{"formula": "Ru4 Sn6 Y1", "sg": "I-42m", "xc": "r2SCAN", "cell volume per atom [Å^3/atom]": 21.0}
{"formula": "O3 Pb1 Ti1", "sg": "Amm2", "measured": "O3 Pb1 Ti1 (P4mm): volume 12.66 Å³/atom (90 K, diffraction)", "xc": "r²SCAN+rVV10", "cell volume per atom [Å^3/atom]": 12.4}
{"formula": "Mo1 O6 Y2", "sg": "P2_12_12_1", "measured": "Mo1 O6 Y2 (C2/c): volume 12.70 Å³/atom (diffraction)", "xc": "r2SCAN", "cell volume per atom [Å^3/atom]": 12.9}
{"formula": "Cd11 Mg4 Sn1 Te16", "sg": "I-42m", "xc": "HSEsol", "cell volume per atom [Å^3/atom]": 34.3}
{"formula": "Zr3TaSe8", "sg": "R-3m", "xc": "r²SCAN+D4", "cell volume per atom [Å^3/atom]": 25.5}
{"formula": "rhombohedral Sb", "measured": "volume 30.14 Å³/atom (diffraction)", "xc": "rev-vdW-DF2", "cell volume per atom [Å^3/atom]": 31.3}
{"formula": "Ge2 Re1", "sg": "Pnma", "xc": "r2SCAN", "cell volume per atom [Å^3/atom]": 15.4}
{"formula": "Ge1 Mg24 Ni3 O32 Zn4", "sg": "I4/mmm", "xc": "r²SCAN+U", "cell volume per atom [Å^3/atom]": 9.5}